First-principles data

cubic perovskite BaGeO₃, 2 GPa by HSE06 hybrid DFT → calculated min. direct gap 0.663 eV
YHg (space group Pm3̄m, No. 221) by DFT (PBE) → V/N 26.0 A^3/atom [experimental value: volume 24.96 Å³/atom (diffraction)]
Ba₃Mg₂Ta₃Sb₁₀ (space group Amm2, No. 38) by MS2 (remark: doubtful: it includes the strain energy of another functional's geometry) → formation energy from the elements -0.12 eV/atom
ordered Sn₀.₅Ge₀.₅S₀.₅Te₀.₅ (space group Cm, No. 8), -1% [010] uniaxial strain by DFT (PBE) → V/N 27.1 A^3/atom
TaMoS₄ (space group P6̄m2, No. 187), -1.2% equibiaxial strain in (0001) by DFT-LDA → density of states within about 0.2 eV of the Fermi energy 0.392 states/eV per atom
TaCr₅N₆ (space group P6̄m2, No. 187), 3 GPa by DFT (PBE) → density of states within about 0.4 eV of the Fermi energy 0.668 states/eV per atom
VFeC (space group P3m1), +1.6% uniaxial strain along [0001] by DFT (PBEsol) → strain averaged over the two transverse directions -0.412 %
wurtzite AlSb, -0.75% equibiaxial strain in (101̄0) by DFT-LDA → lowest zone-center optical phonon frequency (negative if imaginary) 46.23 cm^-1
Ba3ZrTi2O9 (space group Cmmm), +0.8% uniaxial strain along [100] by DFT (PBE) → mh* (harmonic average over directions) 1.317 mₑ, strain energy per atom 0.620 meV/atom, σ_uniaxial (tensile > 0) 1.985 GPa
MoTe₂, two-dimensional structure by HSE06@PBE → valence band maximum below the vacuum level 4.93 eV
SiGe (space group P-3m1), +4.5% biaxial strain in the (0001) plane by DFT-LDA → strain energy per atom 50.68 meV/atom, average in-plane stress (σxx + σyy)/2 (tensile > 0) 7.961 GPa
ScBN₂ (space group P3̄m1, No. 164) by HSE06 hybrid DFT → calculated band gap 0.00 eV
FePt₂Ni (space group P4/mmm, No. 123), 4.5 GPa by r2SCAN meta-GGA → density of states within about 0.2 eV of the Fermi energy 0.571 states/eV per atom, Fermi velocity averaged over the Fermi surface 4.376 10⁵ m/s, spin polarization around the Fermi energy -53.57 %, maximum local spin moment 3.441 μB
Sn2Te3S (space group Cm) by r2SCAN+D3(BJ) → V/N 30.0 A^3/atom
LaCu4Al8 (space group I4/mmm) by RPBE → density of states within about 0.4 eV of the Fermi energy 0.285 states/eV per atom
NbSnS₄, two-dimensional structure by DFT (PBEsol) → formation energy from the elements -0.67 eV/atom